Computed values

Task: estimate the r2SCAN+rVV10 result for Zr$_2$Se$_3$S (Pm).
Answer: heat of formation -1.62 eV/atom

Task: estimate the BSE on r2SCAN result for Ruddlesden-Popper Sr2TiO4 (I4/mmm).
Answer: O K-edge XLD 1.34 Mb and BSE core-exciton binding energy of the first O K-edge peak 0.3 eV

Q: What does r2SCAN give for TaAu$_3$ (P4/nmm)?
A: The D$_{calc}$ is 18.24 g/cc, the E$_{compound}$ − E$_{competing}$ phases is 8 meV/atom, the E$_{coh}$ is 4.62 eV/atom and the density of states at the Fermi level is 0.38 per eV per atom.

Task: estimate the r2SCAN result for Sc$_8$C$_3$N (R$\bar{3}$m).
Answer: phonon-limited resistivity at room temperature along the most conductive direction (r2SCAN, with any spin-orbit correction) 21.90 μΩ·cm

Task: estimate the HSE06 result for pyrochlore Ca$_2$Ta$_2$O$_7$.
Answer: computed minimum direct energy gap 3.79 eV

Q: What does HSE06 give for Tb$_2$CTe (P6$_3$/mmc)?
A: The cell volume per atom is 22.6 Å3/atom.

Task: estimate the r2SCAN with the coupling to phonons result for Ca$_2$Pd$_6$Be (Fm$\bar{3}$m).
Answer: Sommerfeld coefficient γ (r2SCAN, SOC-corrected where applicable) 6.33 mJ/(mol K²)

Q: What does r2SCAN give for Mg$_3$ZnTe$_4$ (I$\bar{4}$2m) (temperature: 300)?
A: The lattice thermal conductivity along the most conductive direction at room temperature (BTE, r2SCAN) is 12.12 W m-1 K-1, the isotopically pure average lattice thermal conductivity at room temperature (r2SCAN, BTE) is 12.49 W m-1 K-1, the four-phonon scattering fraction for heat-carrying modes at room temperature from the Boltzmann transport equation with r2SCAN is 17.4 %, the thermal-conductivity-weighted median phonon mean free path at room temperature from r2SCAN BTE calculations is 239.7 nm, the κ$_{lat}$ along the a axis at room temperature from the phonon Boltzmann equation in r2SCAN is 12.12 W m-1 K-1 and the r2SCAN lattice thermal conductivity κ$_L$ in the b direction at room temperature from the phonon Boltzmann equation is 12.12 W m-1 K-1.

Task: estimate the r2SCAN, with independent particles result for Co$_3$Ni$_8$ (C2/m).
Answer: Im(ñ) of the film at 193 nm 1.89, film refractive index at 193 nm 1.66 and thickness for OD 3 at 193 nm 57 nm

Task: estimate the Boltzmann equation in r2SCAN, with Li's mass set to 23 result for chalcopyrite LiInTe$_2$ (temperature: 300, mass of: Li, mass: 23.0).
Answer: relative coherence contribution to the lattice thermal conductivity at room temperature (BTE, r2SCAN, one element's mass changed) 1.78 %, four-phonon scattering fraction for heat-carrying modes at room temperature from the Boltzmann transport equation with r2SCAN and an altered atomic mass for one element 24.3 %, Λ$_{50}$ at room temperature (phonon BTE, r2SCAN, mass of one element changed) 122.5 nm, κ$_{ph}$,a (300 K, r2SCAN BTE, modified mass for one atomic species) 4.03 W m-1 K-1, b-direction κ$_{ph}$ at room temperature from the Peierls–Boltzmann equation at the r²SCAN level, with one element assigned a different atomic mass 4.03 W m-1 K-1 and κ$_L$ along c at room temperature (r2SCAN BTE, mass of one atomic species changed) 5.72 W m-1 K-1

Q: What does r2SCAN give for TaRu$_3$ (Pm$\bar{3}$m)?
A: The elastic shear modulus is 137 GPa and the Young's modulus is 358 GPa.

Task: estimate the PBEsol result for Y$_2$Zn$_3$ (Cmcm).
Answer: B$_0$ 68 GPa

Task: estimate the r2SCAN+D4 result for P$_4$Se$_3$ (Pnma).
Answer: heat of formation -0.05 eV/atom

Q: What does r2SCAN give for the (103) facet of Zr$_3$Ru (P4/mmm)?
A: The surface energy σ is 1.81 J m-2.

Q: What does HSE06+D3 give for chalcopyrite MgSiAs2 (I-42d)?
A: The computed minimum direct energy gap is 1.68 eV, the computed fundamental gap including spin–orbit effects is 1.64 eV, the D$_{calc}$ is 3.74 g/cc and the E$_{compound}$ − E$_{competing}$ phases is -5 meV/atom.
As measured, it has an optical gap of 1.83 eV (at an unstated temperature).

Task: estimate the r2SCAN result for Fe$_2$IrGa (F$\bar{4}$3m).
Answer: maximum magnetic moment on an individual atom 2.98 Bohr magnetons, magnetic polarization J 1.30 T, absolute spin polarisation at the Fermi level 45 % and lowest energy among non-FM spin configurations, referenced to FM 128 meV per magnetic atom

Task: estimate the r2SCAN result for the (112) surface of NbMo3 (Immm).
Answer: surface energy σ 2.91 J m-2

Task: estimate the r2SCANh result for K$_2$Mo$_3$O$_{10}$ (C2/c).
Answer: ε$_s$ 8.4
Experiment gives it a static permittivity of 5.6 (ceramic, microwave, sintered at 520 C).

Task: estimate the r2SCAN+DMFT at 600 K with a fixed double counting, paramagnetic, with an assumed rate for phonons result for FeCo$_4$Ni$_8$ (I4/m) (double counting: fixed, bands: r2scan, kelvin: 600).
Answer: DMFT resistivity at 600 K 51.4 μΩ·cm and DMFT thermopower in the paramagnetic state at 600 K 12 μV K⁻¹

Task: estimate the Boltzmann equation in r2SCAN+U, with O's mass set to 300 result for NiAsO$_3$ (P$\bar{3}$1m) (temperature: 300, mass of: O, mass: 300.0) (remark: without scattering by spins).
Answer: lattice thermal conductivity along the b axis at room temperature (BTE, r2SCAN+U) with the atomic mass of one element modified 7.04 W m-1 K-1 and lattice thermal conductivity along the c axis at room temperature (BTE, r2SCAN+U, one element's mass altered) 4.53 W m-1 K-1

Q: What does linear response in r2SCAN give for Pt$_7$Cu (Fm$\bar{3}$m)?
A: The electron-phonon coupling constant λ is 0.46.

Task: estimate the r2SCAN result for MgOsF$_6$ (R$\bar{3}$) (remark: the magnetic order is undecided).
Answer: maximum magnetic moment on an individual atom 1.03 Bohr magnetons, magnetic polarization J 0.23 T and lowest energy among non-FM spin configurations, referenced to FM 0.0 meV per magnetic atom

Task: estimate the r2SCAN result for CoRu$_2$S$_4$ (R3m) (remark: the magnetic order is undecided).
Answer: magnetization M 0.00 μB/atom

Q: What does r2SCAN+rVV10 give for the (210) surface of pyrite-type CdS2 (Pa-3)?
A: The surface energy σ is 0.63 J m-2.